When PbHgSe2 (P3m1) is calculated with SevenNet-l3i5 (machine-learned potential), the formation energy is -0.30 eV per atom.
We ran r²SCAN+rVV10 on hexagonal Co<sub>3</sub>SiGe (P-6m2) ((1,1) superlattice) (remark: doubtful: it includes the strain energy of another functional's geometry) and found that its formation energy is -0.10 eV per atom.
When hexagonal Ti<sub>4</sub>Al<sub>2</sub>CN (P-6m2) ((2,2) superlattice) is calculated with DFT (LDA), the volume is 12.9 Å³ per atom.
We ran DFT-PBE on orthorhombic Fe<sub>2</sub>CoAu (Pmmm) and found that its density is 11.51 g/cm³, its mean distance to the nearest neighbour is 2.480 Å, its lattice constant a is 2.756 Å, its lattice constant b is 3.499 Å, its lattice constant c is 5.500 Å and its mean distance from Au to its 12 nearest neighbours is 2.739 Å.
When trigonal Y<sub>2</sub>MnNiO<sub>6</sub> (P-3m1) ((2,2) superlattice) is calculated with DFT (LDA), the largest spin moment on one atom is 3.355 μB. As measured, Y2MnNiO6 (P21/c) has an ordered moment of 3.12 μB (for Mn, 10 K, neutron powder diffraction).
When cubic perovskite SrZrO<sub>3</sub> is calculated with DFT-PBEsol, the calculated band gap is 3.31 eV.
When an isolated sheet of BiSbSe<sub>2</sub>Te (bilayer, 0° twist, Se atop Te) is calculated with rVV10, the electron affinity is 5.09 eV.
When an isolated sheet of InSe (bilayer, one layer rotated by 180°, Se directly above In) is calculated with DFT-HSE06, the electron affinity is 4.27 eV.
We ran PET-OMat-S (machine-learned potential) on trigonal BaSrPt<sub>2</sub>P<sub>2</sub> (P-3m1) and found that its elastic constant C44 is 29.02 GPa and its highest zone-centre vibration of the computed cell is 289.8 cm⁻¹.
When tetragonal Ag<sub>2</sub>InGaSe<sub>4</sub> (I-4) ((1,1) superlattice) is calculated with r²SCAN+D3(BJ), the volume is 26.0 Å³ per atom.
We ran DFT-r2SCAN on monoclinic BaCaZrNbO<sub>6</sub> (Cm) ((1,1) superlattice) and found that its formation energy is -3.31 eV per atom.
When monoclinic Sn<sub>2</sub>SeS<sub>3</sub> (C2) is calculated with DFT-r2SCAN, the mean distance from Se to its 2 nearest neighbours is 2.535 Å.